| crystal | space group | case | measured | method | result |
|---|---|---|---|---|---|
| Ba2SrTa2O8 | R-3m | - | - | DFT-HSE06 | formation enthalpy -3.07 eV/atom |
| Cu4NaS4 | P-3m1, trigonal | - | - | PET-OMat-S (machine-learned potential) | atomic volume 17.1 Å³/atom |
| W5Nb2Ta | Cmcm, orthorhombic | - | - | PET-MAD-S 1.6 (machine-learned potential) | bulk modulus 188 GPa |
| ordered Si0.5Sn0.5 | P6_3mc, hexagonal | - | - | DFT-PBEsol | atomic volume 26.9 Å³/atom |
| C28H18N6 | P-1, triclinic | - | a = 7.045, c = 9.768 Å (single crystal, 273 K, single-crystal X-ray diffraction, on the paper's own axes) | rVV10 | unit-cell parameter a 6.880 Å; lattice parameter b 8.393 Å; unit-cell parameter c 9.809 Å; D_calc 1.451 g/cm^3; mean nearest-neighbour (NN) spacing 1.169 Å; smallest first-neighbour distance of carbon 1.087 Å |
| C6HBr2N3O6 | C2, monoclinic | at 4.5 GPa | - | rVV10 | calculated smallest direct gap 1.993 eV |
| C19Cr2Fe3O19Sb2 | P-1 | -2% uniaxial strain along [010] | - | DFT-HSE06 | calculated bandgap energy 2.79 eV |
| Cr2NbSe5S | Cm, monoclinic | +0.5% uniaxial strain along [010] | - | r²SCAN+rVV10 | total magnetic moment per atom 0.58 μB/atom |
| CuCs3Ge4 | Pmmn, orthorhombic | - | - | DFT-r2SCAN | conduction-band effective mass 0.63 mₑ |
| In3Ag2Co2Sb3 | P3m1 | - | - | rev-vdW-DF2 | electronic density of states near the Fermi level (within about 0.2 eV) 0.600 states/eV per atom |
| CsKCdPb | Ama2 | - | - | DFT-HSE06 | calculated bandgap energy 0.45 eV |
| Au2AgCsSe2 | C2/m, monoclinic | C2/m order with 67% unlike pairs | - | DFT-r2SCAN | atomic volume 32.3 Å³/atom |